First-principles data

GeC (P$\bar{6}$m2)
functional: MACE-MPA-0 (machine-learned potential)
mean atomic volume: 11.7 Å3/atom

rock-salt HfN (Fm$\bar{3}$m)
functional: revPBE
mean atomic volume: 11.8 Å3/atom
observed: volume = 11.53 Å³/atom (diffraction)

NaAgCl2 (P-3m1), -1.5% biaxial strain in the (0001) plane
functional: GGA-PBEsol
mean atomic volume: 20.8 Å3/atom

Zn$_{7}$HgSe$_{6}$Te$_{2}$ (Amm2)
functional: GGA-PBEsol
mean atomic volume: 24.4 Å3/atom